Q: What does PBE give for MoFe (Cmme, orthorhombic)?
A: The magnetization M is 1.05 μ_B/atom.

Task: estimate the PBEsol result for Ni₃Fe (R3̄m, rhombohedral) (-1.2% [0001] uniaxial strain).
Answer: magnetization M 1.09 μ_B/atom
When unstrained Ni3Fe (Pm-3m) is measured, the saturation moment per atom is 1.183 μB (magnetic induction).

Task: estimate the LDA (VWN) result for Cu₂CoAl (P3m1, trigonal) (remark: doubtful).
Answer: magnetization M 0.21 μ_B/atom

Task: estimate the PBE result for Fe₃NiB₄ (Pm, monoclinic).
Answer: magnetization M 0.32 μ_B/atom